Simulation summary

Task: estimate the r²SCAN result for monoclinic Hf4GeSe5 (C2/m).
Answer: mean atomic volume 23.2 Å³/atom

Task: estimate the r2SCAN+rVV10 result for orthorhombic RbCsAs2P (Fmmm).
Answer: mean atomic volume 35.6 Å³/atom

Q: What does r²SCAN give for monoclinic Ca-Ir-Sn compound Ca2IrSn2 (C2/m)?
A: The mean atomic volume is 25.4 Å³/atom.

Q: What does r2SCAN+U give for tetragonal Zr2AlFeCa3SiO12 (I-42d)?
A: The mean atomic volume is 12.3 Å³/atom.

Task: estimate the r2SCAN+rVV10 result for C10H8O4 (C2/c).
Answer: mean atomic volume 8.5 Å³/atom
Experiment gives it a volume of 9.23 Å³/atom (150 K, diffraction).

Task: estimate the r²SCAN result for rhombohedral Mg-Rh-In compound Mg6RhIn (R-3m).
Answer: mean atomic volume 19.4 Å³/atom

Task: estimate the r2SCAN+rVV10 result for monoclinic Sn5Po6 (C2/m).
Answer: mean atomic volume 34.2 Å³/atom

Q: What does r²SCAN give for RbNbNiS3 (P21/m)?
A: The mean atomic volume is 21.6 Å³/atom.

Q: What does r²SCAN give for V3Mn5 (Cmmm)?
A: The mean atomic volume is 13.8 Å³/atom.

Task: estimate the r²SCAN result for monoclinic CaMgTe2O6 (C2/c).
Answer: mean atomic volume 16.5 Å³/atom

Q: What does r²SCAN give for tetragonal lanthanum iridium platinum silicide La2Ir3PtSi4 (P-4m2)?
A: The mean atomic volume is 17.8 Å³/atom.

Task: estimate the r2SCAN+rVV10 result for monoclinic C12H10N4O6 (C2/c).
Answer: mean atomic volume 9.7 Å³/atom

Q: What does r2SCAN+rVV10 give for triclinic C13H20O6S (P-1)?
A: The mean atomic volume is 7.9 Å³/atom.

Task: estimate the r2SCAN+rVV10 result for monoclinic LaBaSb2S6 (P2_1/c).
Answer: mean atomic volume 25.6 Å³/atom

Q: What does r²SCAN give for trigonal LuSrIO6 (P-31c)?
A: The mean atomic volume is 15.1 Å³/atom.

Task: estimate the r2SCAN+rVV10 result for trigonal potassium indium aluminum chloride KIn2AlCl6 (P-3m1).
Answer: mean atomic volume 31.3 Å³/atom

Task: estimate the r²SCAN result for monoclinic rubidium gadolinium beryllium fluoride RbGdBeF6 (P2_1/m).
Answer: mean atomic volume 14.1 Å³/atom

Q: What does r²SCAN give for cubic barium copper rhodium oxide BaCu3Rh4O12 (Im-3)?
A: The mean atomic volume is 10.4 Å³/atom.

Q: What does r2SCAN+rVV10 give for Ca2YHfBi4 (P2/m)?
A: The mean atomic volume is 30.8 Å³/atom.

Task: estimate the r²SCAN result for PaCuSi (P63/mmc).
Answer: mean atomic volume 18.2 Å³/atom

Task: estimate the r2SCAN+U result for monoclinic Ni6OF11 (Pm).
Answer: mean atomic volume 11.1 Å³/atom

Task: estimate the r²SCAN result for orthorhombic calcium tantalum tungsten nitride Ca2TaWN5 (Cmc2_1).
Answer: mean atomic volume 13.4 Å³/atom

Task: estimate the r²SCAN result for tetragonal KCmS4 (P4/nbm).
Answer: mean atomic volume 24.0 Å³/atom

Task: estimate the r²SCAN result for L12 Co3V.
Answer: mean atomic volume 10.8 Å³/atom
When Co3V (P6/mmm) is measured, the volume is 11.21 Å³/atom (diffraction).